Calculated properties

Q: What does r²SCANh give for ZnCr2O4 [Fd-3m]?
A: The calculated minimum direct band gap is 4.04 eV.

Task: estimate the HSEsol result for Dy2S3 [Pnma] (remark: 4f levels left out).
Answer: calculated minimum direct band gap 1.33 eV
When it is measured, the band gap is 1.77 eV (orthorhombic).

Task: estimate the HSEsol result for triclinic copper tungstate.
Answer: calculated minimum direct band gap 3.51 eV

Task: estimate the HSE06 result for orthorhombic Cs2Sb (cesium antimonide) [Pnma] (remark: it relaxed far from the starting structure).
Answer: calculated minimum direct band gap 0.69 eV

Task: estimate the HSE06 result for dolomite calcium magnesium carbonate [R-3].
Answer: calculated minimum direct band gap 7.71 eV

Task: estimate the r²SCANh result for ZrSiO4 [I41/amd].
Answer: calculated minimum direct band gap 6.47 eV

Task: estimate the r²SCAN-L result for Cu2MgSiS4 [Pmn21].
Answer: calculated minimum direct band gap 1.98 eV
As measured, it has an optical gap of 3.2 eV (at an unstated temperature, by diffuse reflectance).

Task: estimate the revTPSS result for delta-erbium(III) sulfide [P21/m] (remark: 4f levels left out).
Answer: calculated minimum direct band gap 1.44 eV
Experimentally, it has a band gap of 2.58 eV (monoclinic, single crystal).